| Compound | Space group | Functional | Calculated electronic band gap [eV] | measured |
|---|---|---|---|---|
| Cs₃SeS₂ | No. 157 | hybrid DFT (HSE06) | 2.26 | - |
| NiTcCl6 | R-3 | r2SCAN+rVV10 | 1.20 | - |
| RbKAu₂Te₂ | No. 51 | hybrid DFT (HSE06) | 1.39 | - |
| Ag₃AsO₄ | No. 218 | hybrid DFT (HSE06) | 1.25 | optical gap 1.55 eV (from a Tauc plot for direct transitions, at an unstated temperature, by diffuse reflectance, on a powder) |